Compound  Space group  System  Method  Result  experimental value
monoclinic SrZrP2O8  C2/m  on the lattice of BaZrP2O8  HSE06+BSE  binding energy E_bind of the lowest momentum-direct exciton 1.355 eV; lowest bright exciton energy 4.673 eV; refractive index at 589 nm including excitonic effects 1.793  -
tetragonal nickel monosilicide  I41/amd  -  HSE06  volume 11.0 Å³/atom  NiSi (Pnma): volume = 12.09 Å³/atom (diffraction)
trigonal PdAuPtSn2  P3m1  -  r2SCAN  formation energy -0.35 eV per atom  -
tetragonal VCrNi8  P4/m  +2.4% biaxial strain in the (001) plane  optB88-vdW  density of states within about 0.2 eV of the Fermi energy 1.320 states/eV per atom; elastic strain energy 9.078 meV atom⁻¹; mean in-plane normal stress in the tension-positive convention 4.983 GPa  -